Calculated properties

compound, space group, case, theory, remark, result, measured
Cd3Zn3Se2Te4, P3m1, +3% uniaxial strain along [1-100], PBE+D3(BJ), -, calculated band gap 0.15 eV, -
orthorhombic SiS2, -, at p = 4 GPa, PET-OMAD-S+D3(BJ) (machine-learned potential), -, volume 19.2 Å³/atom, SiS2 (Ibam) at ambient pressure: volume = 24.65 Å³/atom (diffraction)
trigonal Li2Pb2Mg2O5, P-3m1, -, DFT (PBE), doubtful, mean electronic relative permittivity 8.145, -
SrInAlO4, R3m, -, DFT (PBE), -, hole mass (harmonic mean over directions) 6.455 m_e, -
rhombohedral LiAlSe2, R3m, -, DFT (PBE), -, formation energy -0.97 eV/atom, -
trigonal LiCoInF6, P321, -, r2SCAN meta-GGA, -, largest spin moment on one atom 2.780 μB, -
tetragonal TiCo2Ni, P4/mmm, -, LAK, doubtful, magnetic moment 0.46 μB/atom, -
rhombohedral FeMg3S8, R-3, ε_biax = -4.5% in the (11-20) plane, r2SCAN meta-GGA, -, calculated smallest direct gap 1.319 eV, -
Zr4S4Te3Se, -, "ultrathin sheet, at the lattice parameters of Sn4S4Te3Se", DFT-LDA, -, electron affinity 5.07 eV, -
MnP-type WP, Pnma, +0.75% biaxial strain in the (001) plane, DFT (PBE), -, lattice constant a 5.799 Å; lattice constant b 3.294 Å; lattice constant c 6.216 Å; density 12.02 g/cm³; mean distance to the nearest neighbour 2.479 Å; shortest distance from P to its first shell of neighbours 2.479 Å, "WP (MnP-type orthorhombic, Pnma): a = 5.722, b = 3.243, c = 6.211 Å (300 K, Pnma setting, powder X-ray diffraction, on the paper's own axes); unstrained WP (Pnma): density = 12.4 g/cm³"
cubic Mg4ZrN4, P-43m, -, DFT (PBE), -, electron effective mass 0.40 m_e, -
rhombohedral ScCdInO4, R3m, -, DFT-LDA, -, bulk modulus 160 GPa, -
In3AlGa2Se6, -, ultrathin sheet, HSE06@PBE, doubtful, ionization potential 6.58 eV, -
monoclinic Na2BeSiO4, Pc, -, PBE+D3(BJ), -, volume 10.7 Å³/atom, Na2BeSiO4 (Pca21): volume = 10.51 Å³/atom (diffraction)
Sc3GaN4, P4/mmm, +2.4% shear strain between [100] and [001], r2SCAN meta-GGA, -, mean distance to the nearest neighbour 2.167 Å; shortest distance from Ga to its first shell of neighbours 2.151 Å; longest distance from Ga to its first shell of neighbours 2.228 Å, -
m-Ni4B3, -, -, PET-OMat-S (machine-learned potential), -, volume 8.5 Å³/atom, volume = 8.52 Å³/atom (diffraction)
hexagonal PbBeSSe, P-6m2, -, rev-vdW-DF2, -, density of states within about 0.2 eV of the Fermi level 0.202 states/eV per atom, -
Sn2SiTe4Se2, -, ultrathin sheet, rSCAN, -, density of states within about 0.2 eV of the Fermi level 0.215 states/eV per atom, -
cubic SrHg, Pm-3m, at the lattice parameters of CaHg, PET-OMAD-S (machine-learned potential), -, bulk modulus 62 GPa, -
rhombohedral CdZnSe2, R3m, ε_biax = +1% in the (0001) plane, DFT-LDA, -, "energy relative to the unstrained cell 1.421 meV/atom; mean in-plane stress, positive in tension 1.046 GPa", -
trigonal NiCo2SiGe, P3m1, -, DFT-LDA, -, density of states within about 0.2 eV of the Fermi level 0.760 states/eV per atom, -
Au2PbHfO4, P-3m1, -, r2SCAN meta-GGA, -, formation energy -1.33 eV/atom, -
orthorhombic Sn2Hg2Se3Te, Pmmm, -, DFT (PBE), -, formation energy -0.22 eV/atom, -
tetragonal WTiO4, I-4m2, "+3.6% shear, axes [100] and [001]", PET-OMAD-S (machine-learned potential), -, energy relative to the unstrained cell 1.632 meV/atom; shear stress 1.502 GPa, -